Computed values

## Co4Ir [I4/m]
r²SCAN results
volume: 11.8 Å³ per atom

## Ti24BN15 [R3], spin-restricted
r²SCAN results
volume: 11.2 Å³ per atom

## A15 Ti3Ir
r2SCAN+rVV10 results
volume: 15.5 Å³ per atom
experiment: volume = 15.64 Å³/atom (diffraction)

## AgFe2Mo3O12 [P-1]
r2SCAN+U results
volume: 14.3 Å³ per atom

## BiIn15Te8Se16 [Cm]
HSEsol results
volume: 34.4 Å³ per atom

## PbSc2I2 [R-3m]
r2SCAN+rVV10 results
volume: 31.1 Å³ per atom

## LuNiGa [Pnma]
r²SCAN results
volume: 16.8 Å³ per atom

## Ta5S8 [C2/m]
r2SCAN+rVV10 results
volume: 18.0 Å³ per atom